Calculated properties

ordered Mg0.2Zn0.8Se0.6Te0.4 (R3m) was studied in GGA-PBEsol, where its bulk modulus B0 equals 54 GPa. AsSeCl (P3m1) (+3% (0001) biaxial strain) was studied in rVV10, where its volume per atom equals 25.5 Å³/atom. Within HSE06 hybrid DFT, ordered Ga0.875Al0.125P (R3m) is found to have a calculated band-gap energy of 2.24 eV. ordered Zn0.2Cd0.8Se0.2Te0.8 (Imm2) was studied in HSE06 hybrid DFT, where its ΔHf equals -0.62 eV/atom. scheelite-type HfSiO4 (I41/a) was studied in mBEEF, where its volume per atom equals 9.6 Å³/atom. Experiment gives HfSiO4 (I41/amd) a volume of 10.73 Å³/atom (diffraction). Within PET-MAD-S 1.6 (machine-learned potential), rock-salt NaCl (Fm-3m) is found to have a volume per atom of 22.0 Å³/atom. Measurements on it find a volume of 21.99 Å³/atom (293 K, diffraction). FeSi (Pm-3m) (-2% (110) biaxial strain) was studied in DFT-LDA, where its volume per atom equals 9.8 Å³/atom. Within AM05, InAlP2 (P-4m2) (+1% biaxial strain in the (001) plane) is found to have a volume per atom of 23.0 Å³/atom. Within r2SCAN+D3(BJ), CaB2HfO6 (R-3c) is found to have a harmonic average of the effective mass of holes over crystal directions of 2.106 m_0. Within r2SCAN meta-GGA, orthorhombic BaF2 (Pnma) is found to have a bulk modulus B0 of 62 GPa. As measured, it has a bulk modulus of 79 GPa (PbCl2 type). Within SevenNet-l3i5 (machine-learned potential), Y2ZrIn2 (Immm) (remark: doubtful: it relaxed to a cell whose proportions differ from the given one's by over 8%) is found to have a lowest optical-branch frequency at the BZ center (negative for an imaginary mode) of 41.85 1/cm. Within BEEF-vdW, Sn4Se3S3 (P2/m) is found to have a ΔHf of -0.38 eV/atom. HgZn5S6 (P3m1) was studied in PET-MAD-S 1.6+D3(BJ) (machine-learned potential), where its volume per atom equals 20.2 Å³/atom. ordered Rb0.5K1.5ZnAsH (Pm) was studied in r2SCAN meta-GGA, where its volume per atom equals 26.4 Å³/atom. RbYSeTe (R3m) was studied in GGA-PBEsol, where its ΘD (elastic) equals 214.0 K. Within MACE-MPA-0 (machine-learned potential), ordered Hf0.5Zr0.5TiAs (I4mm) (P = 5 GPa) is found to have a lowest optical-branch frequency at the BZ center (negative for an imaginary mode) of 105.7 1/cm. MgPb2SnS4 (C2/m) was studied in PET-OMat-S (machine-learned potential), where its volume per atom equals 24.3 Å³/atom. N2Te3O2 (C2/c) was studied in rVV10, where its average distance from the Te site to its 2 nearest neighbors equals 2.016 Å. CdAl4P4Se (R3m) was studied in r2SCAN meta-GGA (remark: doubtful), where its c-axis phonon thermal conductivity κph at T = 300 K equals 5.055 W m⁻¹ K⁻¹. TaAlSn (Imma) was studied in r2SCAN-L, where its density of states N(E) averaged over approximately EF ± 0.4 eV equals 0.443 states/eV per atom. Within r2SCAN+rVV10, ZrTe2 (R-3m) (-1% (0001) biaxial strain) is found to have a volume per atom of 31.8 Å³/atom. LaHfNi2Ge2 (P-3m1) (fixed LaTiNi2Ge2 cell) was studied in LAK, where its calculated band-gap energy equals 0.00 eV. Cd2Zn2SeS3 (C2) was studied in r2SCAN+D3(BJ) (remark: doubtful: it includes the strain energy of another functional's geometry), where its ΔHf equals -0.89 eV/atom. ordered Cd0.75Zn0.25Se (Amm2) (+2.4% shear deformation between [010] and [100]) was studied in PET-OMat-S (machine-learned potential), where its ΔE vs. the undeformed cell equals 0.561 meV atom⁻¹ and its shear stress σs equals 0.259 GPa.